DFT results

Formula  Symmetry  Case  Functional  Remark  Highest optical phonon frequency at Γ [cm-1]  experiment
PbCdSe2  R3m  -  PET-OMat-S (machine-learned potential)  without LO-TO splitting  172  -
CdHgSe2  P3m1  -  GGA-PBE  without LO-TO splitting  169  -
Sc3YGaN5  R3m  -  GGA-PBE  without LO-TO splitting  622  -
boron nitride  P-6m2  under biaxial strain of +2% in the (0001) plane  GFN1-xTB (tight binding)  without LO-TO splitting  1140  unstrained BN (hexagonal, AA' stacking, P63/mmc): highest zone-centre phonon = 1367 cm⁻¹ (infrared spectroscopy)
GdPtHgMg  F-43m  -  PET-OMat-S (machine-learned potential)  without LO-TO splitting  180  -
VReIrPt  Pmm2  -  PET-MAD-S 1.6 (machine-learned potential)  without LO-TO splitting  239  -
1T-titanium(IV) selenide  P-3m1  under biaxial strain of +1% in the (0001) plane  rev-vdW-DF2  without LO-TO splitting  292  -
In4PAs3  Cmm2  under biaxial strain of +3.6% in the (100) plane  GGA-PBE  without LO-TO splitting  272  -
magnesium germanium nitride  R3m  -  GGA-PBEsol  without LO-TO splitting  820  -
zinc-blende InSb  F-43m  +1% uniaxial strain along [111]  PBE+D3  without LO-TO splitting  169  unstrained InSb (zinc blende, F-43m): highest zone-centre phonon = 180 cm⁻¹ (Raman spectroscopy)
ScPb2NbO6  P4/mmm  -  MACE-MPA-0+D3(BJ) (machine-learned potential)  without LO-TO splitting  734  -
Mg2CdZnSe4  P4mm  -  GGA-PBE  without LO-TO splitting  232  -
NaSbS3  R3c  -  SevenNet-0+D3(BJ) (machine-learned potential)  without LO-TO splitting  304  -
Mg4CuO5  R-3m  -  MACE-MPA-0 (machine-learned potential)  without LO-TO splitting  618  -
Mn5FeSi2  Amm2  -  SevenNet-0 (machine-learned potential)  doubtful: it relaxed to a cell whose proportions differ from the given one's by over 8%; without LO-TO splitting  334  -
AgIn  Pm-3m  -  vdW-DF-C09  without LO-TO splitting  115  -
argentic oxide  P42/mmc  under biaxial strain of -0.75% in the (001) plane  PET-OMat-S (machine-learned potential)  without LO-TO splitting  437  -
In2AlAs3  P3m1  -  PBE+D3(BJ)  without LO-TO splitting  353  -
Ga2Hf3C4P  R3m  -  PET-MAD-S 1.6 (machine-learned potential)  without LO-TO splitting  771  -
TiO2  I-42d  on the lattice of SnO2  GGA-PBEsol  without LO-TO splitting  976  unstrained TiO2 (rutile, P42/mnm): highest zone-centre phonon = 826 cm⁻¹ (Raman-active B2g mode)
rock-salt hafnium(III) nitride  -  -  GGA-PBE  without LO-TO splitting  478  -
In2PAs  P-4m2  -  GGA-PBEsol  without LO-TO splitting  296  -
Al5Sb4As  I-4  -  GGA-PBEsol  without LO-TO splitting  326  -
magnesium tin nitride  P3m1  -  GGA-PBE  without LO-TO splitting  643  -